Computed values

r2SCAN meta-GGA gives praseodymium oxide (Pr₂O₃) (C2/m, No. 12) a heat of formation of -3.58 eV per atom. As measured, Pr2O3 (phase not stated) has a formation enthalpy of -436.8 kcal/mol (298 K, combustion calorimetry).
DFT (PBE) predicts that beryllium vanadium nitride (Be₃VN₃) (P-6m2, No. 187) has a heat of formation of -1.04 eV per atom.
r2SCAN meta-GGA gives iron nickel phosphide (FeNi₄P) (Cmcm, No. 63) a heat of formation of -0.22 eV per atom.
HSE06 hybrid DFT gives lithium copper nitride (Li₂CuN) (Cmcm, No. 63) a heat of formation of -0.29 eV per atom.
r2SCAN meta-GGA predicts that iron cobalt phosphide (Fe₃CoP₂) (Amm2, No. 38) has a heat of formation of -0.37 eV per atom.
r2SCAN meta-GGA gives Li3ZnScS4 (Pm) a heat of formation of -1.55 eV per atom.
r2SCAN+rVV10 predicts that NiSnO₄H₂ (P2₁, No. 4) has a heat of formation of -1.43 eV per atom.
r2SCAN+rVV10 predicts that LaB₂C₂ (P4/mbm, No. 127) has a heat of formation of -0.54 eV per atom.
r2SCAN meta-GGA predicts that LuCuTe2 (P3m1) has a heat of formation of -0.96 eV per atom.
r2SCAN+rVV10 gives MnSrTeO₆ (P312, No. 149) a heat of formation of -2.10 eV per atom.
DFT (PBE) predicts that Sm₂Li₂CS₂ (R-3m, No. 166) has a heat of formation of -1.24 eV per atom.
r2SCAN+D4 predicts that lithium iridium hydride (LiIrH₈) (I-4, No. 82) has a heat of formation of -0.14 eV per atom.
r2SCAN meta-GGA gives Si3N4 (Cmc21) a heat of formation of -0.86 eV per atom. Experimentally, Si3N4 (phase not stated) has a formation enthalpy of -787.8 kJ/mol (298.15 K).
DFT (PBE) predicts that thallium nickel palladium fluoride (Tl₂NiPdF₆) (Fm-3m, No. 225) has a heat of formation of -1.58 eV per atom.
DFT (PBEsol) predicts that KClO₃ (Pnma, No. 62) has a heat of formation of -0.83 eV per atom. Experiment gives KClO3 (P21/m) a formation enthalpy of -397.7 kJ/mol, or -0.8244 eV/atom (298.15 K, National Bureau of Standards evaluation of thermochemical measurements).
DFT (PBE) predicts that gadolinium arsenide (GdAs) (Fm-3m, No. 225) has a heat of formation of -1.54 eV per atom. In the lab, it shows a formation enthalpy of -74.4 kcal/mol (NaCl structure).
r2SCAN+U predicts that manganese chromium oxide (MnCrO₃) (P-1, No. 2) has a heat of formation of -2.17 eV per atom.
r2SCAN meta-GGA predicts that B19 PtTi (Pmma, No. 51) has a heat of formation of -1.00 eV per atom.
r2SCAN+rVV10 gives Hf₂CCl₂ (P-3m1, No. 164) a heat of formation of -1.73 eV per atom.
r2SCAN+U predicts that sodium lithium iron oxide (NaLiFeO₃) (Fdd2, No. 43) has a heat of formation of -1.74 eV per atom.
r2SCAN meta-GGA gives zirconium oxide (ZrO₂) (Pnma, No. 62) a heat of formation of -3.60 eV per atom. In the lab, ZrO2 (monoclinic, P21/c) shows a formation enthalpy of -1100.6 kJ/mol (298 K).
r2SCAN+rVV10 gives potassium copper silicide (KCu₄Si₂) (R-3m, No. 166) a heat of formation of 0.02 eV per atom.
r2SCAN meta-GGA gives intermetallic Zr₂Ni₇ (C2/m, No. 12) a heat of formation of -0.40 eV per atom. Experiment gives it a formation enthalpy of -413.4 kJ/mol, or -0.4761 eV/atom (powder, calorimetry).
r2SCAN meta-GGA gives thorium manganese silicide (Th₂MnSi₅) (Amm2, No. 38) a heat of formation of -0.50 eV per atom.
r2SCAN meta-GGA gives cesium copper phosphide (Cs₂CuP) (Cmcm, No. 63) a heat of formation of -0.40 eV per atom.
r2SCAN+rVV10 gives OH₂SeCl₂ (P1, No. 1) a heat of formation of -0.66 eV per atom.
r2SCAN meta-GGA predicts that intermetallic LuY₄Ag₂Au₃ (R-3m, No. 166) has a heat of formation of -0.69 eV per atom.
r2SCAN+D4 gives C₉N₃Cl₃ (C2, No. 5) a heat of formation of 0.26 eV per atom.
HSE06 hybrid DFT predicts that LuOCl (Pmmn) has a heat of formation of -3.18 eV per atom. In experiments on LuOCl (phase not stated), the formation enthalpy is -227 kcal/mol (298 K).
r2SCAN+rVV10 gives NiPCl₈ (F-43m, No. 216) a heat of formation of -0.79 eV per atom.
r2SCAN meta-GGA gives ZrTiAs (P4/nmm) a heat of formation of -1.09 eV per atom.
r2SCAN meta-GGA gives lutetium tantalum oxide (Lu₄Ta₂O₁₁) (Cm, No. 8) a heat of formation of -3.59 eV per atom.